DFT results

A15 trimolybdenum silicide by r2SCAN => atomic volume 14.6 Å³ per atom [expt.: volume 14.61 Å³/atom (diffraction)]
InAl2N3 (P-3m1) by optB88-vdW => mh* (harmonic average over directions) 0.760 m_e
BiMg2BaAs (C2/m) by optB88-vdW => atomic volume 31.7 Å³ per atom
MgLaBN (P4/nmm) by PET-OMat-S (machine-learned potential) => minimum optical phonon frequency ω_min at the Γ point (imaginary modes negative) 85.76 cm-1
rock salt tin(II) telluride by PBEsol => K0 49 GPa [expt.: bulk modulus 45.7 GPa (cubic, single crystal, 80 K, from single-crystal elastic constants)]
AgCuBr2 (P4/mmm) by GFN1-xTB (tight binding) => atomic volume 22.7 Å³ per atom
GaLi (Fd-3m) by MACE-MPA-0 (machine-learned potential) => atomic volume 15.2 Å³ per atom [expt.: volume 14.67 Å³/atom (diffraction)]
layered RhLiO2 by PET-OMAD-S (machine-learned potential) => K0 121 GPa
rock-salt BaSe (Fm-3m), at 1.5 GPa by PET-OMAD-S (machine-learned potential) => polycrystalline longitudinal sound velocity 3.691 km/s, transverse acoustic velocity vT in polycrystalline form 2.012 km/s, θD from the mean sound velocity 206.1 K
Pt2Si (I4/mmm), +0.75% uniaxial strain along [100] by PBEsol => bulk resistivity at room temperature 4.3 uOhm cm [expt.: Pt2Si (I4/mmm): resistivity 35.2 μΩ cm (film, 295 K, four-point probe)]
ordered Mg0.5Zn0.5Te (P3m1) by PET-OMAD-S (machine-learned potential) => atomic volume 30.6 Å³ per atom
WC-type vanadium nitride (P-6m2) by PET-OMAD-S (machine-learned potential) => K0 310 GPa [expt.: VN (Fm-3m): bulk modulus 268 GPa (single crystal, film, Voigt-Reuss-Hill average of measured single-crystal elastic constants)]
NbTiHfN3 (I4mm) by r2SCAN => unit-cell parameter a 3.109 Å, cell length c 13.37 Å, density ρ 9.288 g/cc, average nearest-neighbor distance 2.141 Å
InI (Cmcm), at 1 GPa by PBEsol => atomic volume 33.2 Å³ per atom [expt.: InI (Cmcm) at ambient pressure: volume 37.35 Å³/atom (diffraction)]
zinc blende cadmium sulphide, biaxial ε∥ = +1.5%, (001) plane by PBEsol => density ρ 4.803 g/cc, average nearest-neighbor distance 2.532 Å, shortest Cd–neighbor distance in the first coordination shell 2.532 Å, maximum first-shell Cd–neighbour separation r_max 2.532 Å, relative change in the (001) interplanar spacing -2.275 % [expt.: unstrained CdS (cubic, F-43m): density 4.82 g/cm³]
Ti2CS (P63/mmc) by PBEsol => unit-cell parameter a 3.166 Å, cell length c 11.14 Å, density ρ 4.801 g/cc, average nearest-neighbor distance 2.224 Å [expt.: a = 3.208, c = 11.21 Å (powder, 298 K, synchrotron X-ray diffraction), density 4.62 g/cm³ (theoretical density from lattice parameters)]
normal spinel magnesium aluminate, biaxial ε∥ = -1.5%, (001) plane by TPSS => E_strained − E_unstrained 3.631 meV/atom, average of the two in-plane principal stresses (tension taken as positive) -3.895 GPa
MoTiC (R3m) by WC (remark: doubtful: it includes the strain energy of another functional's geometry) => formation energy -0.46 eV per atom
HfWVC3 (P3m1) by PET-OMAD-S (machine-learned potential) (remark: without LO-TO splitting) => highest-frequency Γ mode without LO–TO splitting 695 cm-1
Pd2SrGe2 (I4/mmm) by PBEsol => density ρ 7.605 g/cc, average nearest-neighbor distance 2.677 Å, unit-cell parameter a 4.360 Å, cell length c 10.24 Å, average Pd-site bond length (4 nearest neighbors) 2.507 Å [expt.: a = 4.409, c = 10.127 Å (X-ray diffraction)]
Nb2CN (P3m1) by optB88-vdW => density of electronic states g(E) within roughly 0.2 eV on either side of the Fermi level 0.724 states/eV per atom, mean Fermi velocity ⟨vF⟩ 3.433 10⁵ m/s
Pd2SrAs2 (Fmmm) by PBEsol => K0 93 GPa
TiAg3 (P4/mmm) by PBE => density of electronic states g(E) within roughly 0.2 eV on either side of the Fermi level 0.853 states/eV per atom, mean Fermi velocity ⟨vF⟩ 3.628 10⁵ m/s
CaAl2Si2-type BaMg2As2 (P-3m1) by PET-OMAD-S (machine-learned potential) (remark: without LO-TO splitting) => highest-frequency Γ mode without LO–TO splitting 257 cm-1